Simulation summary

Calculations on Ge4SSe2Te (Pm, monoclinic) with rev-vdW-DF2 yield an average volume per atom of 24.1 Å³/atom.
With LDA, we obtain for ordered ZrSe0.5Te1.5 (P3m1, trigonal) (biaxially strained by +1% in the (0001) plane) an average volume per atom of 27.4 Å³/atom.
With PBEsol, we obtain for TiN2S6 (Fdd2, orthorhombic) an average volume per atom of 29.4 Å³/atom.
Calculations on Pb2Bi (P6/mmm) with PET-OMAD-S (machine-learned potential) yield an average volume per atom of 30.2 Å³/atom.
Calculations on mercury gallium sulfide (HgGa2S4) (P1, triclinic) with PBEsol yield an average volume per atom of 21.9 Å³/atom. Experiment gives HgGa2S4 (I-4) a volume of 22.21 Å³/atom (diffraction).
With PBE, we obtain for LuOs3B2 (P6/mmm) (+1.6% biaxial strain in the (10-10) plane) an average volume per atom of 13.5 Å³/atom. When unstrained LuOs3B2 (P6/mmm) is measured, the volume is 13.16 Å³/atom (diffraction).
With PBEsol, we obtain for CaMoO2S (P4/mmm, tetragonal) an average volume per atom of 14.9 Å³/atom.
With r²SCAN+D3(BJ), we obtain for Sn4S4SeTe3 (Pm, monoclinic) an average volume per atom of 28.5 Å³/atom.
Calculations on alpha-copper indium selenide (biaxially strained by +1% in the (110) plane) with PET-OMAD-S (machine-learned potential) yield an average volume per atom of 24.3 Å³/atom. In experiments on unstrained CuInSe2 (I-42d), the volume is 24.30 Å³/atom (293 K, diffraction).
Calculations on FeNi3AgAl3 (P4mm, tetragonal) with LDA yield an average volume per atom of 11.7 Å³/atom.
With MACE-MPA-0 (machine-learned potential), we obtain for La2AuSn3Si3 (Amm2, orthorhombic) (at a pressure of 1 GPa) an average volume per atom of 24.1 Å³/atom.
With PBE, we obtain for Pt4Pb3Si3 (P-6m2, hexagonal) an average volume per atom of 22.5 Å³/atom.